Calculated properties

Pt7In (Fm-3m, No. 225) / TASK (remark: doubtful) / density of states within about 0.2 eV of the Fermi level: 1.003 states/eV per atom
Sn2As2Te5 (P-3m1, No. 164), -1% equibiaxial strain in (0001) / r²SCAN+rVV10 / energy relative to the unstrained cell: 1.543 meV/atom / mean in-plane stress, positive in tension: -0.827 GPa
PdZn2Al (P63/mmc) / HSE06 / calculated band gap: 0.00 eV
layered LiCrO2 (R-3m, No. 166), AFM, alternating (11-20) planes / PBEsol / volume: 8.5 Å³/atom; vs experiment: LiCrO2 (R-3m): volume 8.76 Å³/atom (diffraction)
ordered In0.5Al0.5P0.25Sb0.75 (P-4m2, No. 115) / LDA (remark: doubtful: the gap is so narrow that the bands may be inverted) / mean electron effective mass: 0.03 m_e
PdP2 (Pa-3, No. 205) / PBEsol / Poisson's ratio (Hill average): 0.256 / longitudinal speed of sound in a polycrystal: 6.879 km/s / transverse speed of sound in a polycrystal: 3.941 km/s / elastic Debye temperature: 524.0 K
Ca2BiInS5 (Cmc21) / HSE12 / calculated smallest direct gap: 3.081 eV
Na2H2Te (C2/c, No. 15) / HSE06 / calculated smallest direct gap: 3.744 eV / shear modulus (Hill average): 8.91 GPa / Young's modulus (Hill average): 23.24 GPa / Poisson's ratio (Hill average): 0.304 / longitudinal speed of sound in a polycrystal: 3.307 km/s / transverse speed of sound in a polycrystal: 1.754 km/s
GdLuO3 (P63/mmc, No. 194), fixed GdScO3 cell / HSE06 / largest spin moment on one atom: 6.833 μB
Zn5HgS6 (P1, No. 1) / PET-OMAD-S (machine-learned potential) / lowest optical phonon at the zone centre (negative if imaginary): 22.72 cm⁻¹
Fe2Rh4InGa (P4/mmm) / PBEsol / volume: 13.9 Å³/atom
YHfSb (P4/nmm, No. 129) / PET-MAD-S 1.6 (machine-learned potential) / bulk modulus: 77 GPa
PtAg3Cu4 (Pmm2, No. 25), +1.5% (100) biaxial strain, out-of-plane dimension fixed / r²SCAN / density of states within about 0.2 eV of the Fermi level: 0.234 states/eV per atom / energy relative to the unstrained cell: 5.403 meV/atom / mean in-plane stress, positive in tension: 4.170 GPa
Au6CuAl2 (C2/m, No. 12), +1.2% equibiaxial strain in (001) / r²SCAN (remark: doubtful) / lattice constant c: 7.590 Å / strain normal to the (001) plane: -1.557 %
ScAl5As5Se (P1, No. 1) / PBEsol / density of states within about 0.4 eV of the Fermi level: 0.205 states/eV per atom
SrLaRu2Ge2 (P4mm, No. 99) / HISS / bulk modulus: 51 GPa
Ge2N2O (Imm2), -1% biaxial strain in the (100) plane / PBEsol / lowest optical phonon at the zone centre (negative if imaginary): 182.7 cm⁻¹ / mean electronic relative permittivity: 4.172 / long-wavelength refractive index (mean over directions): 2.043; vs experiment: Ge2N2O (phase not stated): refractive index 1.8 (film, GeO2 layer nitrided by long ammonia anneal)
SrBr2 (R-3m, No. 166) / PET-OMat-S+D3(BJ) (machine-learned potential) / shear modulus (Hill average): 7.07 GPa / Young's modulus (Hill average): 18.29 GPa / elastic constant C11: 32.55 GPa / elastic constant C12: 11.46 GPa / elastic constant C13: 11.50 GPa / elastic constant C33: 13.51 GPa
CsLiZrF6 (P312), +1.5% biaxial strain in the (0001) plane / G0W0+BSE / binding energy of the lowest direct exciton: 3.755 eV / energy of the lowest bright exciton: 7.909 eV / refractive index at 589 nm with excitons: 1.452
ordered Ga0.625Al0.375Se0.625S0.375 (P3m1, No. 156) / SevenNet-l3i5+D3(BJ) (machine-learned potential) / elastic constant C44: 4.81 GPa / Poisson's ratio (Hill average): 0.309
In7Te (Fm-3m, No. 225) / MACE-MPA-0 (machine-learned potential) / bulk modulus: 28 GPa
ZrNi6Zn (P-6m2, No. 187), fixed TiNi6Zn cell / r²SCAN / calculated band gap: 0.00 eV
ordered Zr1.5Ti1.5Ir (R32, No. 155) / r²SCAN+rVV10 / density of states within about 0.2 eV of the Fermi level: 1.162 states/eV per atom
PtAg3 (Pm-3m, No. 221) / r²SCAN / density of states within about 0.2 eV of the Fermi level: 0.293 states/eV per atom / mean Fermi velocity: 9.729 10⁵ m/s
SrScNi2Ga2 (P-3m1, No. 164) / HSE06 / formation energy: -0.51 eV/atom
NbNiMo4 (Cmmm, No. 65), fixed NbWMo4 cell / PBEsol / bulk modulus: 193 GPa
CdPbO3 (R-3, No. 148) / HSE06 / density: 8.717 g/cm³ / mean distance to the nearest neighbour: 2.158 Å / lattice constant a: 5.659 Å / lattice constant c: 15.15 Å / mean distance from the Pb site to its 6 nearest neighbours: 2.182 Å
Ga4BP5 (R3m, No. 160) / AK13 / hole mass (harmonic mean over directions): 0.283 m_e
ordered SrHf0.5Ti0.5O3 (I4/m, No. 87) / HSE06 (remark: doubtful) / hole mass (harmonic mean over directions): 1.630 m_e
Rb3ClBr2 (P-3m1, No. 164) / LDA / formation energy: -2.20 eV/atom
NbCr3C4 (Pm-3m), -3% biaxial strain in the (001) plane / r²SCAN / net magnetic moment: 0.78 μB/atom
TiWMn (I4mm, No. 107), -1% equibiaxial strain in (110) / SevenNet-0 (machine-learned potential) (remark: doubtful: it relaxed to a cell whose proportions differ from the given one's by over 8%) / volume: 14.1 Å³/atom